r²SCAN gives K6NiO4 [P63mc] a max. atomic spin moment m_s of 1.610 Bohr magnetons.
GGA-PBE predicts that FeSiTa [Pnma] has a max. atomic spin moment m_s of 0.000 Bohr magnetons.
LDA+U gives iron antimonate (FeSbO4) [F222] (ε_biax = +0.8% in the (100) plane) a max. atomic spin moment m_s of 4.012 Bohr magnetons.
PBE+U gives GdP5Pd9 [P63/mmc] a max. atomic spin moment m_s of 6.960 Bohr magnetons.
Measurements on FeP (Pnma) find an ordered moment of 0.46 μB (for Fe, 4.2 K, Fe I site). r²SCAN gives MnP-type iron monophosphide a max. atomic spin moment m_s of 1.219 Bohr magnetons.
LDA+U gives Mn2OS [P21/m] (ε_biax = -2.4% in the (100) plane) a max. atomic spin moment m_s of 4.276 Bohr magnetons.
B3LYP predicts that Cd3MnTe4 [Pmm2] has a max. atomic spin moment m_s of 4.422 Bohr magnetons.
PBE+U gives EuNi3Ge2 [P6/mmm] a max. atomic spin moment m_s of 6.740 Bohr magnetons.
In experiments on NiO (R-3m), the ordered moment is 1.94 μB (for Ni, 2 K, neutron powder diffraction). rSCAN predicts that NiO [R-3m] has a max. atomic spin moment m_s of 1.535 Bohr magnetons.
r²SCAN predicts that MnO4TiTl [Pnma] has a max. atomic spin moment m_s of 3.710 Bohr magnetons.
HSE06 predicts that F4MgMn [Cmmm] (+2% [010] uniaxial strain) has a max. atomic spin moment m_s of 4.650 Bohr magnetons.
SCAN gives HfO4V [P-4m2] a max. atomic spin moment m_s of 1.103 Bohr magnetons.